Relaxed structures from a DFT study of interstitial Mo in Bi2Te3 (R-3m)

They can include metastable forms and reference structures, such as a clean host or a free molecule. Learned potentials proposed many of the starting structures, and made any amorphous part.

A periodic cell (Bi20MoTe30, charge +4, net moment 2 μB), relaxed in HSE06:
51
Lattice="-10.9873 3.8061 0 -2.1975 6.3435 -10.4599 -2.1975 -8.8809 -10.4599" pbc="T T T"
Te -4.417 -2.525 -20.894
Bi -13.152 -0.02 -18.876
Bi -8.755 -0.024 -18.782
Te -13.203 2.521 -17.194
Te -10.979 -1.279 -17.091
Te -6.602 -1.331 -17.094
Te -13.188 -2.524 -14.293
Te -8.82 -2.477 -14.289
Te -4.399 -2.454 -14.303
Te -11.03 1.286 -14.331
Te -13.122 5.086 -14.267
Te -6.594 1.423 -14.181
Te -8.642 5.043 -14.194
Bi -6.614 -3.727 -12.593
Bi -13.267 0.011 -12.631
Bi -8.937 -0.009 -12.554
Bi -10.989 3.722 -12.6
Bi -11.015 -3.788 -12.51
Bi -4.315 0.022 -12.488
Bi -13.077 7.488 -12.471
Bi -6.554 3.872 -12.217
Te -4.43 -5.135 -10.556
Te -6.62 -1.23 -10.552
Te -13.159 2.557 -10.555
Te -8.761 -5.09 -10.492
Te -10.993 -1.25 -10.462
Te -10.976 6.324 -10.466
Te -8.811 2.519 -10.369
Te -4.361 2.504 -10.374
Te -6.552 6.404 -10.369
Bi -4.425 -2.59 -8.706
Bi -2.262 -6.509 -8.478
Bi -8.891 -2.411 -8.461
Bi -6.666 1.247 -8.44
Bi -2.045 1.277 -8.373
Bi -10.977 1.357 -8.329
Bi -4.366 4.997 -8.331
Bi -8.703 5.067 -8.295
Te -2.34 -3.778 -6.736
Te -6.548 -3.73 -6.684
Te -4.388 -0.154 -6.747
Te -8.846 -0.011 -6.662
Te -6.583 3.724 -6.624
Te -2.161 3.744 -6.637
Te -10.939 3.788 -6.596
Mo -4.388 -2.542 -5.234
Te -2.238 -1.344 -3.778
Te -4.379 2.606 -3.827
Te -8.763 2.554 -3.737
Bi -2.224 1.303 -2.135
Bi -6.522 1.432 -1.99

A periodic cell (Bi20MoTe30, charge +3, net moment 3 μB), relaxed in HSE06:
51
Lattice="-10.9873 3.8061 0 -2.1975 6.3435 -10.4599 -2.1975 -8.8809 -10.4599" pbc="T T T"
Te -4.417 -2.528 -20.896
Bi -13.159 -0.024 -18.876
Bi -8.757 -0.056 -18.828
Te -13.21 2.51 -17.186
Te -10.989 -1.289 -17.104
Te -6.609 -1.345 -17.118
Te -13.178 -2.514 -14.283
Te -8.809 -2.478 -14.279
Te -4.38 -2.451 -14.281
Te -11.004 1.298 -14.314
Te -13.118 5.09 -14.262
Te -6.581 1.412 -14.161
Te -8.643 5.06 -14.196
Bi -6.599 -3.737 -12.583
Bi -13.243 0.012 -12.619
Bi -10.975 3.734 -12.582
Bi -11.008 -3.781 -12.511
Bi -8.911 -0.015 -12.545
Bi -4.311 0.028 -12.476
Bi -13.091 7.505 -12.488
Bi -6.557 3.835 -12.247
Te -8.762 -5.082 -10.491
Te -4.412 -5.137 -10.549
Te -10.986 -1.261 -10.455
Te -6.62 -1.226 -10.536
Te -13.15 2.555 -10.545
Te -10.982 6.337 -10.473
Te -8.818 2.52 -10.381
Te -4.359 2.497 -10.39
Te -6.569 6.409 -10.377
Bi -4.423 -2.564 -8.677
Bi -2.263 -6.507 -8.485
Bi -8.879 -2.43 -8.44
Bi -6.669 1.244 -8.45
Bi -2.07 1.282 -8.383
Bi -10.993 1.342 -8.344
Bi -4.382 5.008 -8.344
Bi -8.727 5.064 -8.307
Te -4.402 -0.142 -6.763
Te -2.337 -3.793 -6.73
Te -6.538 -3.745 -6.687
Te -8.849 -0.014 -6.665
Te -6.6 3.723 -6.644
Te -2.172 3.747 -6.649
Te -10.966 3.777 -6.612
Mo -4.39 -2.538 -5.233
Te -2.247 -1.326 -3.777
Te -4.371 2.616 -3.808
Te -8.76 2.565 -3.74
Bi -2.224 1.329 -2.096
Bi -6.52 1.434 -1.984

A periodic cell (Bi20MoTe30, charge +2, net moment 2 μB), relaxed in HSE06:
51
Lattice="-10.9873 3.8061 0 -2.1975 6.3435 -10.4599 -2.1975 -8.8809 -10.4599" pbc="T T T"
Bi -13.163 -0.007 -18.889
Bi -8.744 0.005 -18.84
Te -13.213 2.525 -17.188
Te -10.986 -1.253 -17.121
Te -6.604 -1.313 -17.13
Te -13.178 -2.511 -14.281
Te -8.797 -2.452 -14.279
Te -4.377 -2.444 -14.276
Te -10.993 1.327 -14.313
Te -13.132 5.113 -14.27
Te -6.555 1.432 -14.194
Te -8.654 5.091 -14.229
Bi -6.595 -3.733 -12.585
Bi -13.228 0.017 -12.615
Bi -10.979 3.775 -12.591
Bi -11.003 -3.76 -12.512
Bi -8.875 0.022 -12.547
Bi -4.319 0.051 -12.468
Bi -13.126 7.554 -12.532
Bi -6.573 3.893 -12.327
Te -4.407 -5.13 -10.571
Te -8.761 -5.071 -10.491
Te -10.964 -1.25 -10.462
Te -6.616 -1.215 -10.533
Te -13.153 2.563 -10.546
Te -11.004 6.364 -10.48
Te -2.219 -8.845 -10.45
Te -4.366 2.526 -10.41
Te -8.817 2.551 -10.396
Te -6.572 6.439 -10.371
Bi -4.41 -2.582 -8.617
Bi -2.256 -6.449 -8.485
Bi -6.663 1.259 -8.474
Bi -8.843 -2.438 -8.41
Bi -10.991 1.34 -8.351
Bi -2.106 1.286 -8.397
Bi -4.384 5.043 -8.356
Bi -8.742 5.099 -8.328
Te -2.331 -3.783 -6.715
Te -4.428 -0.123 -6.75
Te -8.836 0.005 -6.671
Te -6.604 3.754 -6.667
Te -2.184 3.759 -6.664
Te -6.54 -3.714 -6.633
Te -10.976 3.787 -6.63
Mo -4.391 -2.517 -5.238
Te -2.241 -1.319 -3.847
Te -8.754 2.589 -3.752
Te -4.375 2.623 -3.809
Bi -2.235 1.304 -2.1
Bi -6.526 1.412 -1.997

A periodic cell (Bi20MoTe30, charge +1, net moment 1 μB), relaxed in HSE06:
51
Lattice="-10.9873 3.8061 0 -2.1975 6.3435 -10.4599 -2.1975 -8.8809 -10.4599" pbc="T T T"
Bi -13.177 -0.031 -18.908
Bi -8.772 -0.047 -18.882
Te -6.61 -1.323 -17.155
Te -13.214 2.489 -17.2
Te -11.008 -1.287 -17.145
Te -8.802 2.514 -17.061
Te -13.189 -2.515 -14.276
Te -8.778 -2.452 -14.254
Te -10.998 1.307 -14.253
Te -8.604 5.022 -14.267
Te -4.379 -2.461 -14.25
Te -6.563 1.485 -14.223
Te -13.127 5.065 -14.249
Bi -13.204 0 -12.582
Bi -13.17 7.545 -12.577
Bi -11.004 -3.776 -12.529
Bi -6.593 -3.741 -12.539
Bi -8.829 0.026 -12.504
Bi -4.333 0.033 -12.48
Bi -10.971 3.757 -12.496
Bi -6.541 3.858 -12.355
Te -4.414 -5.173 -10.56
Te -8.779 -5.106 -10.519
Te -10.963 -1.275 -10.492
Te -13.161 2.559 -10.526
Te -11.035 6.35 -10.503
Te -6.586 -1.218 -10.45
Te -8.799 2.529 -10.399
Te -4.361 2.506 -10.409
Te -6.597 6.4 -10.392
Bi -2.24 -6.454 -8.486
Bi -4.355 -2.661 -8.357
Bi -8.793 -2.488 -8.388
Bi -6.568 1.201 -8.407
Bi -2.185 1.247 -8.353
Bi -10.988 1.287 -8.357
Bi -4.403 5.031 -8.378
Bi -8.776 5.055 -8.354
Te -8.812 -0.043 -6.659
Te -6.616 3.768 -6.672
Te -2.194 3.764 -6.678
Te -2.203 -3.922 -6.603
Te -11.003 3.737 -6.636
Te -4.433 0.153 -6.433
Mo -4.393 -2.481 -5.545
Te -2.297 -1.342 -3.913
Te -8.767 2.564 -3.788
Te -4.378 2.665 -3.797
Bi -2.24 1.334 -2.057
Bi -6.554 1.366 -2.064
Te -0.029 0.009 -0.026

A periodic cell (Bi20MoTe30), relaxed in HSE06:
51
Lattice="-10.9873 3.8061 0 -2.1975 6.3435 -10.4599 -2.1975 -8.8809 -10.4599" pbc="T T T"
Bi -13.174 -0.039 -18.921
Bi -8.769 0.001 -18.877
Te -11.002 -1.279 -17.154
Te -6.603 -1.31 -17.163
Te -13.215 2.487 -17.213
Te -8.832 2.515 -16.989
Te -13.186 -2.519 -14.265
Te -8.773 -2.438 -14.264
Te -11.019 1.321 -14.261
Te -8.588 4.948 -14.266
Te -4.384 -2.461 -14.249
Te -6.555 1.515 -14.236
Te -13.129 5.07 -14.24
Bi -13.192 -0.004 -12.564
Bi -13.186 7.559 -12.572
Bi -10.992 -3.765 -12.526
Bi -6.596 -3.755 -12.543
Bi -4.351 0.039 -12.496
Bi -8.799 0.057 -12.531
Bi -10.988 3.751 -12.472
Bi -6.517 3.879 -12.353
Te -4.421 -5.16 -10.566
Te -8.772 -5.109 -10.517
Te -10.96 -1.264 -10.511
Te -6.604 -1.208 -10.475
Te -13.173 2.554 -10.516
Te -11.032 6.349 -10.515
Te -8.798 2.539 -10.398
Te -4.345 2.492 -10.392
Te -6.593 6.411 -10.386
Bi -2.228 -6.425 -8.473
Bi -8.764 -2.54 -8.404
Bi -6.563 1.178 -8.386
Bi -10.983 1.267 -8.37
Bi -4.401 5.036 -8.388
Bi -8.777 5.051 -8.361
Bi -4.362 -2.643 -8.312
Bi -2.207 1.238 -8.313
Te -8.809 -0.071 -6.672
Te -6.61 3.768 -6.675
Te -2.191 3.773 -6.673
Te -2.2 -3.894 -6.619
Te -10.993 3.721 -6.635
Te -4.442 0.127 -6.414
Mo -4.422 -2.459 -5.554
Te -2.299 -1.334 -3.929
Te -8.768 2.562 -3.787
Te -4.384 2.642 -3.81
Bi -6.571 1.314 -2.1
Bi -2.248 1.328 -2.053
Te -0.019 0.016 -0.029

A periodic cell (Bi20MoTe30, charge -1, net moment 3 μB), relaxed in HSE06 with forces of up to 0.11 eV/Å left:
51
Lattice="-10.9873 3.8061 0 -2.1975 6.3435 -10.4599 -2.1975 -8.8809 -10.4599" pbc="T T T"
Bi -13.177 -0.014 -18.882
Bi -8.77 -0.032 -18.871
Te -13.225 2.517 -17.192
Te -10.983 -1.281 -17.148
Te -6.614 -1.313 -17.148
Te -8.804 2.532 -17.048
Te -6.565 1.449 -14.267
Te -8.654 5.01 -14.327
Te -13.183 -2.543 -14.246
Te -8.774 -2.469 -14.231
Te -4.387 -2.487 -14.223
Te -10.997 1.321 -14.241
Te -13.144 5.106 -14.215
Bi -13.199 -0.001 -12.555
Bi -10.991 -3.791 -12.514
Bi -6.594 -3.78 -12.499
Bi -8.799 0.034 -12.508
Bi -4.371 0.037 -12.488
Bi -10.993 3.801 -12.494
Bi -13.183 7.611 -12.532
Bi -6.545 3.899 -12.414
Te -4.405 -5.169 -10.552
Te -2.202 -8.876 -10.461
Te -8.793 -5.104 -10.481
Te -10.971 -1.279 -10.476
Te -6.604 -1.229 -10.458
Te -13.171 2.541 -10.505
Te -11.007 6.349 -10.46
Te -8.778 2.543 -10.429
Te -4.368 2.517 -10.437
Te -6.59 6.372 -10.402
Bi -2.221 -6.408 -8.458
Bi -4.362 -2.65 -8.379
Bi -8.789 -2.546 -8.446
Bi -6.582 1.222 -8.402
Bi -2.19 1.245 -8.363
Bi -10.974 1.262 -8.393
Bi -4.403 5.045 -8.39
Bi -8.802 5.072 -8.381
Te -8.809 -0.064 -6.691
Te -11.003 3.735 -6.655
Te -6.616 3.768 -6.685
Te -2.2 3.763 -6.688
Te -2.183 -3.868 -6.609
Te -4.431 0.18 -6.457
Mo -4.388 -2.456 -5.538
Te -2.252 -1.33 -3.959
Te -8.745 2.54 -3.755
Te -4.39 2.598 -3.772
Bi -6.57 1.274 -2.07
Bi -2.234 1.297 -2.056

A periodic cell (Bi20MoTe30, charge -2), relaxed in HSE06:
51
Lattice="-10.9873 3.8061 0 -2.1975 6.3435 -10.4599 -2.1975 -8.8809 -10.4599" pbc="T T T"
Bi -13.199 -0.077 -18.881
Bi -8.748 0.079 -18.908
Te -6.6 -1.291 -17.201
Te -13.215 2.506 -17.229
Te -10.979 -1.268 -17.149
Te -13.182 -2.509 -14.284
Te -8.777 -2.501 -14.303
Te -4.428 -2.47 -14.35
Te -10.986 1.346 -14.328
Te -6.711 1.361 -14.286
Te -13.179 5.131 -14.309
Te -8.77 5.113 -14.24
Bi -8.818 -0.021 -12.558
Bi -4.444 0.023 -12.599
Bi -13.214 0.086 -12.634
Bi -10.943 3.811 -12.557
Bi -13.136 7.556 -12.561
Bi -6.594 -3.782 -12.535
Bi -10.977 -3.719 -12.498
Bi -6.654 3.728 -12.389
Te -2.311 -1.243 -10.696
Te -11.035 -1.303 -10.6
Te -8.782 -5.054 -10.496
Te -4.388 -5.002 -10.518
Te -6.619 -1.229 -10.546
Te -4.435 2.523 -10.52
Te -10.967 6.31 -10.461
Te -2.196 -8.845 -10.441
Te -8.902 2.492 -10.431
Te -6.565 6.314 -10.417
Bi -2.177 -6.444 -8.56
Bi -6.732 1.206 -8.498
Bi -8.774 -2.505 -8.449
Bi -4.388 4.982 -8.378
Bi -2.198 0.972 -8.308
Bi -11.35 1.268 -8.319
Bi -8.814 5.091 -8.333
Bi -4.007 -2.356 -8.24
Te -6.596 -3.775 -6.752
Te -8.9 -0.007 -6.736
Te -6.606 3.692 -6.708
Te -2.171 3.712 -6.7
Te -4.357 0.135 -6.477
Mo -1.888 -1.227 -6.411
Te -2.28 -4.003 -6.325
Te -10.733 3.896 -6.074
Te -4.358 2.594 -3.759
Te -2.256 -1.258 -3.736
Te -8.704 2.484 -3.735
Bi -6.583 1.213 -1.999
Bi -2.192 1.371 -2.004

A periodic cell (Bi20MoTe30, charge -2, net moment 2 μB), relaxed in HSE06 with forces of up to 0.12 eV/Å left:
51
Lattice="-10.9873 3.8061 0 -2.1975 6.3435 -10.4599 -2.1975 -8.8809 -10.4599" pbc="T T T"
Bi -13.2 -0.094 -18.873
Bi -8.757 0.08 -18.891
Te -6.591 -1.307 -17.19
Te -13.223 2.502 -17.232
Te -10.967 -1.258 -17.146
Te -13.17 -2.479 -14.28
Te -8.785 -2.507 -14.298
Te -4.423 -2.482 -14.346
Te -10.991 1.338 -14.325
Te -6.682 1.352 -14.278
Te -13.15 5.105 -14.306
Te -8.787 5.099 -14.243
Bi -8.809 -0.023 -12.562
Bi -4.439 -0.002 -12.583
Bi -13.2 0.058 -12.628
Bi -10.972 3.808 -12.578
Bi -13.125 7.548 -12.579
Bi -6.604 -3.789 -12.547
Bi -10.986 -3.71 -12.486
Bi -6.645 3.741 -12.379
Te -2.303 -1.232 -10.665
Te -11.031 -1.292 -10.588
Te -6.628 -1.231 -10.56
Te -8.78 -5.055 -10.492
Te -4.393 -4.99 -10.513
Te -4.424 2.532 -10.547
Te -10.975 6.305 -10.458
Te -13.168 -5.057 -10.442
Te -8.862 2.51 -10.449
Te -6.552 6.316 -10.407
Bi -2.199 -6.456 -8.551
Bi -6.714 1.231 -8.548
Bi -8.775 -2.513 -8.434
Bi -4.374 4.984 -8.382
Bi -2.246 0.934 -8.274
Bi -11.31 1.292 -8.31
Bi -8.809 5.09 -8.329
Bi -4.048 -2.319 -8.236
Te -8.884 0.021 -6.757
Te -6.605 -3.792 -6.729
Te -6.597 3.708 -6.721
Te -2.17 3.698 -6.682
Mo -1.993 -1.235 -6.45
Te -4.541 0.121 -6.464
Te -2.197 -4.037 -6.379
Te -10.659 3.913 -6.185
Te -4.362 2.585 -3.751
Te -2.215 -1.217 -3.68
Te -8.685 2.49 -3.736
Bi -6.603 1.213 -1.991
Bi -2.195 1.416 -1.964

A periodic cell (Bi20MoTe30, charge -4, net moment 2 μB), relaxed in HSE06:
51
Lattice="-10.9873 3.8061 0 -2.1975 6.3435 -10.4599 -2.1975 -8.8809 -10.4599" pbc="T T T"
Bi -13.249 -0.053 -18.852
Bi -8.798 0.119 -18.913
Te -13.267 2.559 -17.298
Te -11.004 -1.268 -17.173
Te -6.621 -1.216 -17.213
Te -13.207 -2.573 -14.37
Te -8.849 -2.491 -14.367
Te -4.488 -2.464 -14.413
Te -11.057 1.423 -14.392
Te -6.655 1.376 -14.333
Te -13.078 5.117 -14.21
Te -8.795 5.113 -14.205
Bi -13.232 0.05 -12.746
Bi -6.688 -3.705 -12.582
Bi -8.846 0.022 -12.648
Bi -4.428 0.023 -12.643
Bi -11.039 -3.73 -12.517
Bi -10.91 3.78 -12.464
Bi -13.109 7.525 -12.451
Bi -6.64 3.729 -12.367
Te -2.287 -1.374 -10.745
Te -6.753 -1.183 -10.739
Te -4.436 -4.959 -10.577
Te -11.074 -1.212 -10.644
Te -4.437 2.542 -10.571
Te -8.826 -5.052 -10.512
Te -13.182 -5.043 -10.482
Te -8.766 2.482 -10.473
Te -10.996 6.254 -10.376
Te -6.547 6.311 -10.399
Bi -2.26 -6.289 -8.571
Bi -8.807 -2.472 -8.496
Bi -4.216 -1.995 -8.391
Bi -6.048 0.685 -8.32
Bi -11.28 1.386 -8.306
Bi -8.759 4.98 -8.312
Bi -4.417 5.007 -8.314
Bi -2.435 0.822 -8.22
Te -6.618 -3.713 -6.824
Te -8.699 -0.057 -6.825
Te -6.564 3.718 -6.696
Te -2.202 3.734 -6.662
Te -2.007 -4.09 -6.429
Mo -2.156 -1.304 -6.445
Te -10.66 3.67 -6.215
Te -4.344 0.243 -5.834
Te -2.135 -1.281 -3.654
Te -8.677 2.484 -3.693
Te -4.418 2.627 -3.683
Bi -6.625 1.214 -1.92
Bi -2.211 1.438 -1.939

A periodic cell (Bi20MoTe30, charge -3, net moment 1 μB), relaxed in HSE06:
51
Lattice="-10.9873 3.8061 0 -2.1975 6.3435 -10.4599 -2.1975 -8.8809 -10.4599" pbc="T T T"
Bi -13.233 -0.066 -18.863
Bi -8.785 0.127 -18.906
Te -13.26 2.548 -17.28
Te -10.992 -1.277 -17.166
Te -6.618 -1.215 -17.207
Te -13.21 -2.554 -14.353
Te -8.838 -2.5 -14.377
Te -4.478 -2.467 -14.41
Te -11.043 1.404 -14.397
Te -6.65 1.371 -14.319
Te -13.098 5.112 -14.24
Te -8.783 5.109 -14.201
Bi -4.44 0.021 -12.651
Bi -13.227 0.056 -12.728
Bi -6.676 -3.707 -12.583
Bi -8.853 -0.001 -12.65
Bi -11.026 -3.737 -12.527
Bi -10.906 3.772 -12.492
Bi -13.114 7.509 -12.489
Bi -6.65 3.722 -12.354
Te -2.27 -1.365 -10.73
Te -6.745 -1.209 -10.731
Te -4.428 -4.954 -10.562
Te -11.064 -1.237 -10.644
Te -13.177 -5.043 -10.469
Te -8.821 -5.048 -10.511
Te -8.791 2.468 -10.466
Te -4.441 2.518 -10.542
Te -11.006 6.247 -10.365
Te -6.567 6.305 -10.395
Bi -2.251 -6.342 -8.587
Bi -8.811 -2.479 -8.486
Bi -4.21 -1.989 -8.407
Bi -11.29 1.356 -8.358
Bi -6.093 0.698 -8.321
Bi -2.396 0.859 -8.266
Bi -8.733 4.99 -8.311
Bi -4.41 5 -8.305
Te -6.593 -3.697 -6.824
Te -8.737 -0.031 -6.816
Te -6.555 3.707 -6.685
Te -2.195 3.715 -6.674
Te -2.082 -3.996 -6.443
Mo -2.108 -1.27 -6.422
Te -10.757 3.744 -6.149
Te -4.286 0.265 -5.874
Te -8.699 2.482 -3.713
Te -4.414 2.597 -3.682
Te -2.161 -1.266 -3.639
Bi -6.621 1.213 -1.927
Bi -2.207 1.448 -1.926

A periodic cell (Bi20MoTe30, charge +2, net moment 4 μB), relaxed in HSE06:
51
Lattice="-10.9873 3.8061 0 -2.1975 6.3435 -10.4599 -2.1975 -8.8809 -10.4599" pbc="T T T"
Bi -13.168 -0.009 -18.88
Bi -8.764 -0.03 -18.842
Te -13.22 2.521 -17.186
Te -10.984 -1.271 -17.122
Te -6.619 -1.316 -17.124
Te -13.183 -2.492 -14.28
Te -8.798 -2.464 -14.28
Te -4.376 -2.437 -14.274
Te -10.999 1.324 -14.303
Te -13.138 5.127 -14.256
Te -6.579 1.383 -14.169
Te -8.659 5.079 -14.212
Bi -6.591 -3.728 -12.578
Bi -13.217 0.024 -12.59
Bi -10.975 3.762 -12.566
Bi -11 -3.756 -12.522
Bi -8.881 0.01 -12.547
Bi -4.342 0.035 -12.487
Bi -13.098 7.552 -12.509
Bi -6.548 3.861 -12.287
Te -8.767 -5.066 -10.508
Te -4.409 -5.094 -10.541
Te -11.005 -1.239 -10.464
Te -6.633 -1.219 -10.526
Te -13.145 2.57 -10.528
Te -10.963 6.355 -10.478
Te -2.214 -8.849 -10.435
Te -8.824 2.544 -10.413
Te -4.348 2.528 -10.416
Te -6.572 6.403 -10.401
Bi -4.432 -2.552 -8.655
Bi -2.257 -6.477 -8.49
Bi -6.638 1.275 -8.454
Bi -8.871 -2.436 -8.433
Bi -2.101 1.298 -8.396
Bi -10.994 1.352 -8.375
Bi -4.388 5.039 -8.365
Bi -8.752 5.091 -8.351
Te -4.404 -0.074 -6.773
Te -6.563 -3.751 -6.711
Te -2.323 -3.774 -6.729
Te -8.829 -0.011 -6.686
Te -6.602 3.748 -6.669
Te -2.184 3.771 -6.663
Te -10.97 3.791 -6.64
Mo -4.391 -2.517 -5.24
Te -2.22 -1.282 -3.77
Te -8.746 2.595 -3.754
Te -4.361 2.627 -3.817
Bi -2.217 1.339 -2.1
Bi -6.524 1.441 -1.993

A periodic cell (Bi20MoTe30, net moment 2 μB), relaxed in HSE06:
51
Lattice="-10.9873 3.8061 0 -2.1975 6.3435 -10.4599 -2.1975 -8.8809 -10.4599" pbc="T T T"
Bi -13.176 -0.018 -18.899
Bi -8.773 -0.035 -18.866
Te -13.219 2.503 -17.197
Te -10.999 -1.284 -17.146
Te -6.618 -1.329 -17.147
Te -8.792 2.53 -17.062
Te -13.181 -2.524 -14.253
Te -10.987 1.312 -14.252
Te -8.777 -2.464 -14.242
Te -4.384 -2.485 -14.238
Te -6.567 1.486 -14.243
Te -13.14 5.073 -14.237
Bi -13.197 0.006 -12.567
Bi -13.182 7.557 -12.558
Bi -10.994 -3.788 -12.522
Bi -6.598 -3.76 -12.517
Bi -8.801 0.028 -12.51
Bi -4.366 0.03 -12.491
Bi -10.97 3.774 -12.51
Bi -6.551 3.881 -12.366
Te -4.409 -5.163 -10.55
Te -8.778 -5.11 -10.494
Te -10.966 -1.289 -10.473
Te -6.592 -1.221 -10.457
Te -13.159 2.544 -10.527
Te -11.027 6.348 -10.491
Te -8.798 2.53 -10.412
Te -4.36 2.505 -10.43
Te -6.599 6.393 -10.392
Bi -2.232 -6.427 -8.468
Bi -4.353 -2.621 -8.36
Bi -8.789 -2.507 -8.415
Bi -6.571 1.219 -8.407
Bi -11.015 1.254 -8.376
Bi -2.182 1.253 -8.364
Bi -4.4 5.042 -8.396
Bi -8.785 5.051 -8.362
Te -8.811 -0.053 -6.682
Te -11.009 3.726 -6.65
Te -6.616 3.762 -6.675
Te -2.2 3.759 -6.691
Te -2.195 -3.916 -6.588
Te -4.43 0.176 -6.449
Mo -4.382 -2.455 -5.548
Te -2.287 -1.325 -3.924
Te -6.41 -1.317 -3.839
Te -8.755 2.551 -3.775
Te -4.385 2.633 -3.786
Bi -6.561 1.33 -2.065
Bi -2.244 1.333 -2.044
Te -0.02 -0.009 -0.017

A periodic cell (Bi20MoTe30, charge -1, net moment 3 μB), relaxed in HSE06:
51
Lattice="-10.9873 3.8061 0 -2.1975 6.3435 -10.4599 -2.1975 -8.8809 -10.4599" pbc="T T T"
Bi -13.174 -0.023 -18.901
Bi -8.774 0 -18.859
Te -6.614 -1.309 -17.154
Te -13.221 2.511 -17.209
Te -10.989 -1.267 -17.146
Te -8.802 2.547 -17.001
Te -8.777 -2.45 -14.26
Te -11.014 1.337 -14.274
Te -8.61 4.978 -14.329
Te -13.18 -2.529 -14.246
Te -4.391 -2.476 -14.237
Te -6.529 1.515 -14.242
Te -13.144 5.081 -14.224
Bi -13.188 -0.003 -12.556
Bi -13.193 7.566 -12.551
Bi -10.983 -3.774 -12.523
Bi -6.605 -3.769 -12.525
Bi -4.367 0.025 -12.484
Bi -8.787 0.053 -12.547
Bi -10.979 3.767 -12.495
Bi -6.541 3.91 -12.375
Te -4.42 -5.144 -10.561
Te -8.775 -5.115 -10.495
Te -10.956 -1.276 -10.5
Te -6.618 -1.216 -10.489
Te -13.16 2.535 -10.515
Te -11.022 6.34 -10.477
Te -8.797 2.533 -10.416
Te -4.336 2.498 -10.41
Te -6.593 6.403 -10.378
Bi -2.225 -6.409 -8.475
Bi -8.775 -2.544 -8.438
Bi -11.002 1.24 -8.388
Bi -6.562 1.19 -8.407
Bi -8.782 5.05 -8.358
Bi -4.399 5.042 -8.402
Bi -4.378 -2.613 -8.33
Bi -2.187 1.251 -8.328
Te -8.795 -0.084 -6.694
Te -6.6 3.744 -6.677
Te -2.201 3.758 -6.682
Te -2.208 -3.889 -6.605
Te -10.982 3.706 -6.642
Te -4.458 0.122 -6.439
Mo -4.406 -2.456 -5.519
Te -2.29 -1.307 -3.947
Te -8.759 2.543 -3.762
Te -4.395 2.608 -3.788
Bi -6.581 1.301 -2.071
Bi -2.254 1.327 -2.044
Te -0.009 0 -0.012

A periodic cell (Bi20MoTe30, charge +1, net moment 3 μB), relaxed in HSE06:
51
Lattice="-10.9873 3.8061 0 -2.1975 6.3435 -10.4599 -2.1975 -8.8809 -10.4599" pbc="T T T"
Te -4.411 -2.53 -20.908
Bi -8.776 -0.069 -18.869
Bi -13.178 -0.02 -18.881
Te -13.218 2.498 -17.187
Te -10.998 -1.295 -17.132
Te -6.622 -1.341 -17.137
Te -8.834 2.498 -17.08
Te -13.176 -2.507 -14.262
Te -8.781 -2.472 -14.251
Te -4.375 -2.47 -14.243
Te -10.98 1.303 -14.242
Te -6.572 1.408 -14.24
Te -13.143 5.077 -14.239
Te -8.635 5.058 -14.242
Bi -13.198 0.007 -12.573
Bi -13.164 7.535 -12.552
Bi -10.998 -3.778 -12.526
Bi -6.596 -3.758 -12.535
Bi -8.806 0.002 -12.506
Bi -4.372 0.016 -12.477
Bi -10.993 3.76 -12.502
Bi -6.549 3.85 -12.406
Te -8.775 -5.098 -10.493
Te -4.406 -5.146 -10.541
Te -10.975 -1.279 -10.454
Te -6.584 -1.249 -10.457
Te -13.159 2.54 -10.51
Te -11.01 6.354 -10.493
Te -8.794 2.531 -10.419
Te -4.361 2.518 -10.431
Te -6.592 6.379 -10.41
Bi -2.237 -6.467 -8.476
Bi -4.358 -2.626 -8.367
Bi -8.818 -2.482 -8.424
Bi -6.607 1.242 -8.43
Bi -11.004 1.278 -8.387
Bi -2.147 1.271 -8.396
Bi -4.395 5.028 -8.388
Bi -8.782 5.053 -8.359
Te -8.815 -0.042 -6.679
Te -11.004 3.744 -6.657
Te -6.619 3.747 -6.678
Te -2.197 3.761 -6.681
Te -2.173 -3.898 -6.597
Te -4.413 0.138 -6.564
Mo -4.393 -2.437 -5.494
Te -2.255 -1.296 -3.898
Te -8.764 2.575 -3.769
Te -4.375 2.634 -3.795
Bi -6.556 1.382 -2.034
Bi -2.237 1.362 -2.041

A periodic cell (Bi20MoTe30, charge +4, net moment 2 μB), relaxed in DD-RSH-CAM:
51
Lattice="-10.9873 3.8061 0 -2.1975 6.3435 -10.4599 -2.1975 -8.8809 -10.4599" pbc="T T T"
Te -4.416 -2.531 -20.894
Bi -13.153 -0.019 -18.866
Bi -8.758 -0.023 -18.779
Te -13.204 2.518 -17.166
Te -10.981 -1.283 -17.064
Te -6.606 -1.334 -17.072
Te -11.026 1.292 -14.357
Te -13.185 -2.521 -14.319
Te -8.818 -2.473 -14.315
Te -4.397 -2.45 -14.329
Te -13.124 5.089 -14.294
Te -6.591 1.405 -14.192
Te -8.654 5.058 -14.21
Bi -6.612 -3.728 -12.603
Bi -13.264 0.012 -12.641
Bi -8.936 -0.009 -12.56
Bi -10.989 3.726 -12.606
Bi -11.012 -3.789 -12.519
Bi -4.314 0.021 -12.495
Bi -13.078 7.489 -12.478
Bi -6.556 3.867 -12.227
Te -4.43 -5.134 -10.556
Te -6.622 -1.23 -10.552
Te -13.156 2.554 -10.552
Te -8.761 -5.083 -10.491
Te -11.002 -1.251 -10.463
Te -10.967 6.325 -10.465
Te -8.813 2.523 -10.373
Te -4.359 2.504 -10.375
Te -6.553 6.403 -10.369
Bi -4.422 -2.587 -8.697
Bi -2.263 -6.506 -8.472
Bi -8.891 -2.412 -8.453
Bi -6.668 1.249 -8.434
Bi -2.046 1.277 -8.367
Bi -10.976 1.352 -8.323
Bi -4.37 4.998 -8.321
Bi -8.705 5.066 -8.286
Te -2.326 -3.791 -6.719
Te -6.565 -3.737 -6.667
Te -4.39 -0.137 -6.736
Te -8.843 -0.014 -6.635
Te -6.586 3.719 -6.598
Te -2.163 3.742 -6.611
Te -10.943 3.783 -6.569
Mo -4.389 -2.542 -5.234
Te -2.22 -1.337 -3.796
Te -8.762 2.558 -3.764
Te -4.375 2.607 -3.85
Bi -2.221 1.3 -2.139
Bi -6.522 1.43 -1.996
